Computed values

rev-vdW-DF2 run on hexagonal CdSiS₂ (P6̄m2, #187) finished: computed E_gap = 0.0 eV
DFT (PBEsol) run on tetragonal RuO₂ (P4₂/mnm, #136), under 3 GPa pressure finished: average volume per atom = 10 Å³/atom [expt.: RuO2 (P42/mnm) at ambient pressure: volume 10.45 Å³/atom (diffraction)]
DFT (PBEsol) run on cubic NbP (Fm3̄m, #225) finished: average volume per atom = 16 Å³/atom
DFT (LDA) run on rhombohedral SiGe (R3̄m, #166), +2% equibiaxial strain in (101̄0) (remark: without LO-TO splitting) finished: highest-frequency Γ mode without LO–TO splitting = 476 cm-1 [expt.: Si0.5Ge0.5 (diamond-type random alloy, Fd-3m): highest zone-centre phonon 490 cm⁻¹ (film, 300 K, Raman scattering)]
DFT (PBEsol) run on rhombohedral Sr₃BaF₈ (R3̄m, #166), +1% equibiaxial strain in (0001) finished: electron band mass = 0.50 m₀
SevenNet-l3i5 (machine-learned potential) run on orthorhombic MoNbCN (Pmn2₁, #31) finished: average volume per atom = 11 Å³/atom
DFT (LDA) run on trigonal GaInAsSb (P3m1, #156) finished: computed E_gap = 0.0 eV
DFT (PBEsol) run on triclinic Hg₄S₂SeTe (P1, #1), ordered P1 structure with 50% unlike-atom pairs finished: energy difference ΔE with respect to the Cm arrangement having 46% dissimilar-atom pairs = -4.856 meV atom⁻¹
PBE+D3 run on rocksalt LaSb finished: DOS within ~0.2 eV of EF = 0.141 states/eV per atom
DFT (PBE) run on B2 LuAu (Pm-3m) finished: C44 = 42.10 GPa, Drude ħω_p (rms average over x, y and z) = 5.750 eV, (ρλ)_avg over directions = 11.79 10⁻¹⁶ Ω m², Poisson's ratio (Voigt–Reuss–Hill average) = 0.323, aggregate compressional wave velocity VP = 3.227 km/s, polycrystalline shear wave velocity = 1.651 km/s
rigid-ion Morse (force field) run on orthorhombic SnGe₃O₈ (Immm, #71), +2.4% uniaxial deformation along [010], cell otherwise fixed finished: ΔE vs. the undeformed cell = 8.034 meV atom⁻¹, applied uniaxial stress (σ > 0 for tension) = 10.26 GPa
DFT (PBE) run on orthorhombic NbTiSi₄ (F222, #22), -3.6% equibiaxial strain in (010) finished: average volume per atom = 14 Å³/atom
PBE+D3(BJ) run on rhombohedral BiSb₃S₂Te₄ (R3m, #160), +1.2% equibiaxial strain in (001) finished: ΔE vs. the undeformed cell = 2.072 meV atom⁻¹, ⟨σ∥⟩ (tension positive) = 0.922 GPa
DFT (PBEsol) run on orthorhombic TiHf₃O₈ (C222, #21) finished: electron band mass = 0.90 m₀
DFT (PBE) run on PtS₂, isolated sheet, both in-plane lattice constants changed by +1.2% finished: ionization potential = 6.3 eV
SevenNet-l3i5 (machine-learned potential) run on tetragonal NbSnPb₂O₆ (P4/mmm, #123) finished: bulk modulus B = 136 GPa
PBE+D3(BJ) run on VPtS2Se2 (P2/m) finished: DOS within ~0.2 eV of EF = 0.447 states/eV per atom, spin polarisation near the Fermi level = 67.19 %, maximum local spin moment = 1.238 μB
DFT (PBEsol) run on Sc₂Se₂Te, isolated sheet finished: computed E_gap = 0.9 eV
HSE06@PBE run on defect chalcopyrite ZnGa2Se4 (I-4), +0.75% shear strain between [110] and [001] finished: computed E_gap = 2.4 eV [expt.: unstrained ZnGa2Se4 (defect chalcopyrite, I-4): band gap 2.2 eV (298 K, approximate)]
DFT (r2SCAN) run on tetragonal AuCs₂AsI₆ (P4/mmm, #123) finished: computed E_gap = 0.0 eV
DFT (r2SCAN) run on Li3LaPBi (P3m1) finished: electron band mass = 0.42 m₀
SevenNet-0 (machine-learned potential) run on tetragonal ScFeBi₂O₆ (P4/mmm, #123) finished: lowest optical phonon frequency at Γ (imaginary shown as negative) = -203.1 cm-1
WC run on SnPb2Si3Ge6 (P31m), -2.4% biaxial strain in the (0001) plane finished: ⟨σ∥⟩ (tension positive) = -3.480 GPa
DFT (PBE) run on tetragonal Nb₂PbSrO₆ (P4/mmm, #123) finished: DOS within ~0.2 eV of EF = 0.311 states/eV per atom
LAK run on RuIr (R-3m), +1.2% shear strain between [0001] and [1-100] finished: DOS within ~0.2 eV of EF = 0.918 states/eV per atom, mean magnitude of the group velocity on the Fermi surface = 6.909 10⁵ m/s, ΔE vs. the undeformed cell = 1.296 meV atom⁻¹, shear stress component = 2.400 GPa
DFT (LDA) run on δ2-MoN, +2.25% uniaxial deformation along [0001], cell otherwise fixed finished: DOS within ~0.2 eV of EF = 0.493 states/eV per atom, mean magnitude of the group velocity on the Fermi surface = 6.908 10⁵ m/s, applied uniaxial stress (σ > 0 for tension) = 18.69 GPa
DFT (PBE) run on trigonal ZnPbSSe (P3m1, #156) finished: computed E_gap = 0.7 eV
RPBE run on fluorite-type SrCl₂ (Fm3̄m, #225) finished: hole conductivity effective mass (directional harmonic mean) = 1.201 m₀
DFT (PBEsol) run on trigonal Cu₂PtMn₃Sb₃ (P3m1, #156) finished: E_form = 0.0 eV/atom
DFT (PBEsol) run on orthorhombic Ga₃InAs₃Sb (Amm2, #38) finished: first-shell Ga bond distance (max.) = 2.639 Å
DFT (PBE) run on CaCu3Os4O12 (Im-3) finished: average volume per atom = 11 Å³/atom
r²SCAN+rVV10 run on NiY2O4 (I4/mmm) finished: DOS within ~0.2 eV of EF = 0.057 states/eV per atom, spin polarisation near the Fermi level = -1.14 %, maximum local spin moment = 1.642 μB